First-principles data

Within r2SCAN+rVV10, F6 Ti1 Zn1 in R-3, #148 is found to have a cell volume per atom of 12.2 Å^3/atom. Within r²SCAN, O4 Rb4 Si1 in P4_2/nmc, #137 is found to have a theoretical density of 4.16 g cm⁻³, a signed distance to the hull of all other phases (positive above) of 29 meV per atom and an atomisation energy per atom of 4.23 eV atom⁻¹. Within r2SCAN+rVV10, Ag2 Bi1 Cl6 Na1 in R-3, #148 is found to have a highest hole effective mass in any crystal direction of 4.95 mₑ, an energy separation between the highest and second-highest valence bands at the VBM k-point of 0.20 eV, a smallest vertical gap to the next band up among states near the conduction band edge of 0.24 eV and a closest approach in energy of the top valence band to the next lower band around the VBM of 0.06 eV. Within r²SCAN, B1 C1 Ni1 Y1 in P4/nmm, #129 is found to have a cell volume per atom of 12.0 Å^3/atom. Within r²SCAN, CrB-type VB(130) surface is found to have a work function φ of 4.69 eV. La2 Mg1 O4 in Cmce, #64 was studied in r²SCAN, where its ΔEf equals -3.44 eV atom⁻¹. Ge1 K2 S4 Zn1 in I-4, #82 was studied in r2SCAN+rVV10, where its ΔEf equals -1.05 eV atom⁻¹. Si: silicon with 2 B and 1 N added, and 2 Si removed, in charge state −1, structure 1de0ff was studied in r²SCAN, where its energy relative to the initial configuration equals -0.65 eV. Bi1 Cu3 Se4 Tl2 in P2_1/m, #11 was studied in r2SCAN+rVV10, where its ΔEf equals -0.31 eV atom⁻¹. Within VASP (r2SCAN), GaP with 1.2×10¹⁵ cm⁻³ Mg at +0.52% strain is found to have a dopant binding energy EB of 45.3 meV and an rms radius r_rms of 2.47 nm. Mo1 O4 Rb2 in C2/m, #12 was studied in r²SCAN, where its cell volume per atom equals 20.2 Å^3/atom. When Mo1 O4 Rb2 (C2/m) is measured, the volume is 20.24 Å³/atom (diffraction). Within HSE06, HfO(TeO3) in P21/c is found to have a calculated energy gap of 5.01 eV.